Computed values

Heusler Ni₂MnGe was studied in r2SCAN meta-GGA, where its ratio of the second-largest to the largest principal plasma energy equals 1, its fraction of incident solar radiation absorbed by a flat surface equals 44 %, its light transmittance τv of a layer of thickness 200 nm under daylight illumination equals 0.00 %, its plasmonic quality factor −ε1/ε2 at 555 nm equals 0.00, its optical reflectance for 555 nm light equals 49 % and its variation of reflectance R with polarisation at 555 nm equals 0 points. Within r2SCAN meta-GGA, TiMo₃ (011) in Immm is found to have a surface energy of 3.03 J m-2. Within HSE06 hybrid DFT, SrTeO₄ in P2₁/c is found to have a calculated energy band gap of 4.37 eV. Within r2SCAN meta-GGA, Nb₄CoSi (001) in P4/mcc (spin polarization neglected) is found to have a surface energy of 2.68 J m-2. Within r2SCAN meta-GGA, NiMnFeO₄ in Imma is found to have a maximum magnetic moment on an individual atom of 3.56 μ_B, a net magnetization of 0.16 T, a Fermi-level spin polarization magnitude of 100 % and an energy advantage of parallel spin alignment over the best alternative arrangement of -244 meV per magnetic atom. Hf5Al2C3 in R-3m was studied in r2SCAN meta-GGA, where its crystallographic density Dx equals 10.35 g/cm^3, its ΔE vs. competing phases equals 10 meV atom⁻¹, its cohesive energy of the solid equals 7.03 eV atom⁻¹ and its Fermi-level density of states equals 0.24 per eV per atom. Ba₃NbAs₃O in Pnma was studied in HSE06 hybrid DFT, where its calculated energy band gap equals 1.60 eV. Within HSE06 hybrid DFT, Sr₃AlN₃ in P6₃/m is found to have a calculated energy band gap of 1.37 eV. Within HSE06 hybrid DFT, Sr₃AsP₂ in P6̄2m is found to have a calculated direct band gap of 1.77 eV, a calculated Eg^SOC of 1.01 eV, a crystallographic density Dx of 3.78 g/cm^3 and a ΔE vs. competing phases of 10 meV atom⁻¹. PdSe in P4₂/mmc was studied in r2SCAN meta-GGA, where its V/N equals 21.9 Å^3/atom. Measurements on PdSe (P42/mbc) find a volume of 19.50 Å³/atom (153 K, diffraction). Within r2SCAN meta-GGA, ZnBeSe₂ in I4̄2d is found to have a r2SCAN Boltzmann-transport lattice thermal conductivity κl along the best-conducting direction at 300 K of 18.07 W/(m K) and a lattice thermal conductivity enhancement on isotopic purification at 300 K (r2SCAN) of 7.1 %. FeOF in P42/m was studied in r2SCAN+U, where its crystallographic density Dx equals 4.61 g/cm^3 and its ΔE vs. competing phases equals 2 meV atom⁻¹. Measurements on FeOF (rutile, P42/mnm) find a density of 4.56 g/cm³ (X-ray density, X-ray cell). Within r2SCAN+rVV10, LiZnPS₄ in I4̄ is found to have a ΔEf of -0.79 eV atom⁻¹. CaGa10O16 in R3m was studied in HSE06 hybrid DFT, where its calculated energy band gap equals 3.75 eV. Within GGA-PBEsol, ScNi in Pm3̄m is found to have a total magnetic moment per atom of 0.00 μB/atom. Within phonons at Γ and the response to a field (r2SCAN), orthorhombic Sr₂Si is found to have an εs (AMSET input) of 25.0 and an effective polar optical phonon energy of 25 meV. SrLuCuSe₃ in Cmcm was studied in ensemble Monte Carlo (on r2SCAN's valleys corrected by HSE06), where its relative decrease in electron velocity between the peak-velocity field and twice that field equals 28 %, its maximum electron drift velocity equals 0.94 10⁷ cm/s, its electric field to reach 90% of the maximum electron drift velocity equals 90 kV/cm, its MC-simulated electron mobility μn along the applied field equals 91 cm²/Vs, its field Ep at the maximum of the electron velocity-field characteristic equals 110 kV/cm and its ensemble-averaged electron energy at a field strength of 20 kV/cm equals 0.042 eV. Sm2(CN2)3 in C2/m was studied in the Bethe-Salpeter equation for an X-ray absorption spectrum (on r2SCAN's bands), where its C K-edge XANES first-peak cross section (BSE) equals 12.3 Mb. Within r2SCAN meta-GGA, ErCoC (103) in P4₂/mmc is found to have an electron work function of 3.52 eV. Within r2SCAN+rVV10, AsSe₂ in P2₁ is found to have a compression modulus of 18 GPa. Ge₂Te₃ in R3̄m was studied in rev-vdW-DF2, where its crystallographic density Dx equals 6.43 g/cm^3, its ΔE vs. competing phases equals 49 meV atom⁻¹ and its Fermi-level density of states equals 0.60 per eV per atom. Tm₂Zn₁₇ in R3̄m was studied in r2SCAN meta-GGA (remark: 4f moments left out), where its total magnetic moment per atom equals 0.00 μB/atom. Within r2SCAN+rVV10, Sr₆Bi₃O in Cmc2₁ is found to have a V/N of 39.1 Å^3/atom. Mg₅O₂(AsO₄)₂ in P1̄ was studied in r2SCAN+U, where its ΔEf equals -2.42 eV atom⁻¹. NiPdTeO6 in P42nm was studied in r2SCAN+U, where its maximum magnetic moment on an individual atom equals 1.65 μ_B, its net magnetization equals 0.00 T and its energy advantage of parallel spin alignment over the best alternative arrangement equals -14 meV per magnetic atom. ordered Ga₀.₅Al₁.₅O₃ in R3 was studied in r2SCAN+U, where its static dielectric constant κ equals 11.0. Within r2SCAN meta-GGA, double perovskite LiBa2ReO6 in Fm-3m is found to have a crystallographic density Dx of 6.99 g/cm^3, a ΔE vs. competing phases of -89 meV atom⁻¹ and a cohesive energy of the solid of 5.62 eV atom⁻¹. CaMg₂Ga₂N₄ in Cm was studied in r2SCANh, where its V/N equals 12.4 Å^3/atom. Within r2SCAN meta-GGA, Ca₂Pd₂Ge (011) in Fdd2 is found to have a surface energy of 0.99 J m-2. Within r2SCAN+U, LaBi3Ni4O12 in P1 is found to have a V/N of 11.8 Å^3/atom. Within r2SCAN+U, Mn₃Ta₂O₈ in I4₁/a is found to have a V/N of 12.0 Å^3/atom. Measurements on it find a volume of 11.81 Å³/atom (100 K, diffraction). Li₄Ca₃P₄ in Immm was studied in AMSET without the carriers' screening of phonons (r2SCAN's bands fitted to HSE06's, with spin-orbit coupling), where its relative contribution of polar optical phonons to electron scattering in the pure crystal at 600 K equals 94 %, its AMSET peak σS² along the most favourable axis divided by σS² along the least favourable axis at equal n-type doping and 600 K equals 148.1, its n-type PF_max at 600 K (AMSET, best axis) equals 21.0 μW/(cm K²), its electrical conductivity at an electron concentration of 10¹⁹ cm⁻³ and 600 K (AMSET) equals 20 S/cm and its AMSET-calculated mobility at 600 K for an electron concentration of 10¹⁹ cm⁻³ equals 12 cm²/Vs.